Benchmark for Pr2InGe2 (P4/mbm)

### Volume
| source | value | notes |
|---|---|---|
| MACE-MPA-0 (machine-learned potential) | 25.46 Å³/atom | calculated |
| DFT (PBEsol) | 23.45 Å³/atom | calculated |
| r2SCAN meta-GGA | 25.4 Å³/atom | calculated |
| experiment | 24.66 Å³/atom | diffraction |

### Lattice constant c
| source | value | notes |
|---|---|---|
| DFT (PBEsol) | 4.376 Å | calculated |
| experiment | 4.347 Å | X-ray diffraction |

### Lattice constant a
| source | value | notes |
|---|---|---|
| DFT (PBEsol) | 7.32 Å | calculated |
| experiment | 7.532 Å | X-ray diffraction |